Computed values

| Formula | Symmetry | Case | Functional | Remark | Result | expt. |
|---|---|---|---|---|---|---|
| CoSn2 | Fm-3m | -1% biaxial strain in the (001) plane | HSE06 | - | DOS near E_F (about ±0.2 eV) 0.394 states/eV per atom; mean Fermi speed 8.129 10⁵ m/s; E(ε) − E(0) 2.204 meV/atom; average of the two in-plane principal stresses (tension taken as positive) -1.955 GPa | - |
| AgAlS2 | P-4m2 | - | PBEsol | - | E_form -0.73 eV/atom | - |
| Ca3WO6 | P2_1/c | +1.5% shear strain between [100] and [010] | r2SCAN | - | average nearest-neighbour interatomic distance 2.037 Å; shortest center-to-vertex distance in the Ca coordination polyhedron 2.251 Å; largest Ca–ligand distance in the first coordination shell 2.764 Å | - |
| Tl4AsBi3 | P-43m | - | PBEsol | without LO-TO splitting | ω_max(Γ) 157 cm^-1 | - |
| LiIBr2 | R-3m | - | PBEsol | doubtful | total (electronic + ionic) dielectric constant 12.3 | - |
| MgS | R3m | - | AM05 | - | atomic volume 22.8 Å^3/atom | MgS (Fm-3m): volume = 17.61 Å³/atom (diffraction) |
| Zr4Ag | I4/mmm | - | r²SCAN+SOC | - | atomic volume 21.9 Å^3/atom | - |
| Ge2STe3 | Cm | +1.6% biaxial strain in the (001) plane, other dimensions held | rVV10 | doubtful: a control may not isolate what it is meant to, or may not be quite as described | DOS near E_F (about ±0.2 eV) 0.389 states/eV per atom; E(ε) − E(0) 2.735 meV/atom; average of the two in-plane principal stresses (tension taken as positive) 0.816 GPa | - |
| Sb2S3 | P21/c | -0.8% biaxial strain in the (010) plane | HSE06+D3(BJ) | - | theoretical smallest valence-to-conduction band gap at the same k-point 2.291 eV | unstrained Sb2S3 (Pnma): smallest direct gap = 1.72 eV (single crystal, optical absorption) |
| NbRh3 | Pm-3m | +3% biaxial strain in the (110) plane | HSE12 | - | theoretical electronic band gap 0.00 eV | - |
| AcAgOSe | P4/nmm | +1% biaxial strain in the (110) plane | r2SCAN | - | E(ε) − E(0) 1.525 meV/atom; average of the two in-plane principal stresses (tension taken as positive) 1.130 GPa | - |
| Ag2SbAlSe4 | I-4 | - | BEEF-vdW | without LO-TO splitting | ω_max(Γ) 315 cm^-1 | - |